Computed values

Compound  Space group  Case  lab value  Method  Volume per atom [Å^3/atom]
PtSe4Sn  C2/m  -  -  optPBE-vdW  25.5
CuPd2Sn4  R-3m  -  -  N12  20.5
CdLi2S4Sn  I-42m  biaxial ε∥ = +1.5%, (001) plane  unstrained CdLi2S4Sn (Pmn21): volume = 22.48 Å³/atom (296 K, diffraction)  DFT-PBEsol  22.4
CdHg2SeTe3Zn  Pmm2  -  -  PBEsol+D3  30.6